Calculations on Fe2 O7 Ti2 in P-1 with r²SCAN+U yield a volume of 10 Å^3/atom.
With r²SCAN, we obtain for Pb3 Y1 in Pm-3m a volume of 29 Å^3/atom. Experimentally, it has a volume of 27.89 Å³/atom (diffraction).
Calculations on Cr1 Te4 V2 in Cm with r²SCAN+rVV10 yield a volume of 24 Å^3/atom.
Calculations on La2PtSi2 in C2/m with r²SCAN yield a volume of 23 Å^3/atom.
Calculations on LaAu2Al3 in C2/m with r²SCAN yield a volume of 20 Å^3/atom.
Calculations on orthorhombic perovskite lanthanum chromite with r²SCAN yield a volume of 12 Å^3/atom. When LaCrO3 (Pnma) is measured, the volume is 11.68 Å³/atom (11 K, diffraction).
Calculations on Bi3 In1 S6 in P21/m with optB86b-vdW yield a volume of 24 Å^3/atom.
Calculations on GeSe2 (germanium diselenide) in Fdd2 with r²SCAN yield a volume of 31 Å^3/atom.
Calculations on BiIn3S6 in P21/m with r²SCAN+rVV10 yield a volume of 23 Å^3/atom.
Calculations on Ga1 Hf5 Sn3 in P63/mcm with r²SCAN yield a volume of 21 Å^3/atom.
Calculations on Mg1 Rh4 Tm3 in R-3m with r²SCAN yield a volume of 18 Å^3/atom.
With r²SCAN+rVV10, we obtain for Mo2C (dimolybdenum carbide) in P-31m a volume of 12 Å^3/atom.
Calculations on Sb1 Sn3 Y2 in I41/amd with r²SCAN+rVV10 yield a volume of 26 Å^3/atom.
Calculations on MgNi2Sn2 in Pmmn with r²SCAN yield a volume of 17 Å^3/atom.
Calculations on N in P42/mnm with rev-vdW-DF2 yield a volume of 22 Å^3/atom.
Calculations on Al1 Co4 Mn3 in I4/mmm with r²SCAN yield a volume of 11 Å^3/atom.
With r²SCAN, we obtain for Fe3 Ho2 Mg1 in R-3m a volume of 18 Å^3/atom.
Calculations on Cu2 Si2 Sm1 in I4/mmm with r²SCAN yield a volume of 16 Å^3/atom.
Calculations on chalcopyrite silver indium telluride with r²SCAN+rVV10 yield a volume of 34 Å^3/atom. Experimentally, it has a volume of 33.02 Å³/atom (diffraction).
With r²SCAN, we obtain for Ga1 S3 Sc4 in I4/mmm a volume of 19 Å^3/atom.
Calculations on In3 Te2 in R-3m with r²SCAN yield a volume of 31 Å^3/atom.
With HSE06, we obtain for AgCdInS3 in C2221 a volume of 25 Å^3/atom.
Calculations on Cd2Ta2O7 (cadmium pyrotantalate) in Fd-3m with r²SCAN yield a volume of 13 Å^3/atom. As measured, it has a volume of 12.71 Å³/atom (diffraction).
With HSE06, we obtain for Ho2PoS2 in Immm a volume of 31 Å^3/atom.
Calculations on Co1 Ni2 Ta1 in Amm2 with r²SCAN yield a volume of 12 Å^3/atom.
Calculations on Mg1 N4 Nb3 in Cmmm with r²SCAN yield a volume of 10 Å^3/atom.
Calculations on SrCdBi2 in I4/mmm with r²SCAN+rVV10 yield a volume of 31 Å^3/atom.
Calculations on Ti2V2O7 in P-1 with r²SCAN yield a volume of 10 Å^3/atom.
With r²SCAN, we obtain for Ce1 Pd4 Si4 Zr1 in P4/mmm a volume of 17 Å^3/atom.
With r²SCAN+rVV10, we obtain for AlGe2Sb in I-42d a volume of 26 Å^3/atom.
With r²SCAN+rVV10, we obtain for BiRuO5 in P1 a volume of 16 Å^3/atom.
Calculations on B1 terbium monotelluride with r²SCAN yield a volume of 29 Å^3/atom. Measurements on TbTe (Fm-3m) find a volume of 28.51 Å³/atom (diffraction).